DFT results

BeMn$_{2}$B$_{2}$ in No. 65
functional: r²SCAN
cell volume per atom: 8.3 Å^3/atom

Sn$_{2}$Te in No. 63
functional: optB86b-vdW
cell volume per atom: 36.3 Å^3/atom

Sc$_{5}$La$_{3}$O$_{12}$ in No. 230
functional: HSE06+D3
cell volume per atom: 13.8 Å^3/atom

V$_{3}$Ca$_{2}$O$_{8}$ in No. 12
functional: r2SCAN+U+rVV10
cell volume per atom: 11.9 Å^3/atom

rock-salt lead(II) telluride in No. 225
functional: HSE06+D3
cell volume per atom: 32.6 Å^3/atom
measured: volume 33.60 Å³/atom (diffraction)

TaZr$_{3}$N$_{2}$ in No. 129
functional: r²SCAN
cell volume per atom: 15.2 Å^3/atom

Ca$_{5}$Ge$_{2}$Bi in No. 140
functional: r²SCAN
cell volume per atom: 28.7 Å^3/atom

AlW$_{2}$Si$_{3}$ in No. 99
functional: r²SCAN
cell volume per atom: 13.8 Å^3/atom

Li2ZrO3 in C2/m
functional: r²SCAN
cell volume per atom: 10.3 Å^3/atom

Ba3Sb2O in Pbam
functional: r²SCAN
cell volume per atom: 34.2 Å^3/atom
measured: volume 33.35 Å³/atom (293 K, diffraction)

Ti$_{6}$AgCs$_{5}$Se$_{27}$ in No. 159
functional: r2SCAN+rVV10
cell volume per atom: 28.6 Å^3/atom
measured: volume 28.50 Å³/atom (153 K, diffraction)

Ni3Si in Pm-3m
functional: r²SCAN
cell volume per atom: 10.4 Å^3/atom

SnHgRb$_{2}$Se$_{4}$ in No. 121
functional: r²SCAN
cell volume per atom: 31.2 Å^3/atom

ullmannite nickel antimonide sulfide
functional: r²SCAN
cell volume per atom: 17.4 Å^3/atom
measured: volume 17.41 Å³/atom (diffraction)

HfCuTlS$_{3}$ in No. 63
functional: r²SCAN
cell volume per atom: 21.5 Å^3/atom

Cd5In2Te8 in I-4m2
functional: r²SCAN
cell volume per atom: 35.7 Å^3/atom

Ru$_{2}$NdB$_{2}$ in No. 70
functional: r²SCAN
cell volume per atom: 14.8 Å^3/atom

SnFeCo$_{2}$ in No. 31
functional: r²SCAN
cell volume per atom: 13.6 Å^3/atom

Pb$_{3}$Au$_{4}$ in No. 63
functional: r²SCAN
cell volume per atom: 23.6 Å^3/atom

Ga$_{3}$Fe$_{13}$ in No. 38
functional: r²SCAN
cell volume per atom: 12.1 Å^3/atom

SnCdAg$_{2}$Te$_{4}$ in No. 82
functional: r²SCAN
cell volume per atom: 34.0 Å^3/atom

brownmillerite-type GaMnCa$_{2}$O$_{5}$ in No. 62
functional: r²SCAN
cell volume per atom: 12.2 Å^3/atom

VHfO$_{4}$ in No. 13
functional: r2SCANh
cell volume per atom: 10.2 Å^3/atom

Ti$_{4}$MgC$_{3}$ in No. 166
functional: r²SCAN
cell volume per atom: 12.8 Å^3/atom

Heusler InPd$_{2}$Sc in No. 225
functional: r²SCAN
cell volume per atom: 17.5 Å^3/atom

Y4PtCd in F-43m
functional: r²SCAN
cell volume per atom: 26.9 Å^3/atom

CdSmCsTe$_{3}$ in No. 63
functional: HSEsol
cell volume per atom: 37.5 Å^3/atom
measured: volume 37.87 Å³/atom (293 K, diffraction)

ThCoC2 in Amm2
functional: r²SCAN
cell volume per atom: 13.1 Å^3/atom

α-tin monotelluride
functional: r2SCAN+rVV10
cell volume per atom: 31.9 Å^3/atom
measured: SnTe (Fm-3m): volume 31.45 Å³/atom (diffraction)

FeLaBaO$_{4}$ in No. 107
functional: HSE
cell volume per atom: 14.6 Å^3/atom

SrAs$_{2}$P in No. 12
functional: r2SCAN+rVV10
cell volume per atom: 24.0 Å^3/atom

KCaBiCl6 in P-31c
functional: HSE
cell volume per atom: 33.5 Å^3/atom